Computed values

Calculations on Bi6WO12 (R-3) with HLE17 yield an average electron effective mass of 1.05 m_e.

With mBJ, we obtain for SrCaLaTaO6 (Cm) an average electron effective mass of 1.89 m_e.

Calculations on KRhS2 (P-3m1) with r2SCAN yield an average electron effective mass of 0.46 m_e.

Calculations on CdHgZn4S4Se2 (Cm) with PBEsol yield an average electron effective mass of 0.10 m_e.

In experiments on CuInS2 (I-42d), the electron mass is 0.16 m_e. Calculations on CuAu-ordered copper indium disulfide with r2SCAN yield an average electron effective mass of 0.08 m_e.

With LDA+U, we obtain for Ti2N2O (Cmc21) an average electron effective mass of 0.90 m_e.

With r2SCAN, we obtain for NaLi3Be2Te2S2 (Cm) an average electron effective mass of 0.51 m_e.

With PBEsol+D3(BJ), we obtain for CsHI2 (I4/mcm) an average electron effective mass of 0.68 m_e.

With PBEsol, we obtain for MgZn2SeTe2 (P3m1) an average electron effective mass of 0.10 m_e.

Calculations on InGa4P2As3 (I-4m2) with HLE16 yield an average electron effective mass of 0.07 m_e.

Calculations on AgInGeO4 (I-4) with r2SCAN yield an average electron effective mass of 0.30 m_e.

Calculations on Al3GaP2Bi2 (C2) with PBEsol yield an average electron effective mass of 0.07 m_e.

Calculations on Sr2ZnO2I2 (C2/m) with r2SCAN+D3(BJ)-ATM yield an average electron effective mass of 0.35 m_e.

With OFR2, we obtain for Na2SeS (P63mc) an average electron effective mass of 0.40 m_e.

Calculations on KLiSe6At2 (R3) with r2SCAN yield an average electron effective mass of 0.56 m_e.

With GLLB-SC, we obtain for SrGeN2 (I-42d) an average electron effective mass of 0.33 m_e.

Calculations on Mg2PbSnSe4 (Pmm2) with PBEsol yield an average electron effective mass of 0.18 m_e.

Calculations on AuCuAl2Te4 (I-42m) with r2SCAN yield an average electron effective mass of 0.11 m_e.

Calculations on Al2NP (Pmn21) with r2SCAN (remark: doubtful) yield an average electron effective mass of 0.36 m_e.

Calculations on Ca2MgS3 (Immm) with rev-vdW-DF2 (remark: doubtful) yield an average electron effective mass of 0.44 m_e.

Calculations on ZnHgSi2O6 (R3) with mBJ yield an average electron effective mass of 0.36 m_e.

With r2SCAN+D3(BJ)-ATM, we obtain for Al4NP3 (R3m) an average electron effective mass of 0.23 m_e.

With LDA, we obtain for Ca2Cu4Te3Se (Cm) an average electron effective mass of 0.15 m_e.

Calculations on KGeO6I (P312) with optB86b-vdW yield an average electron effective mass of 0.62 m_e.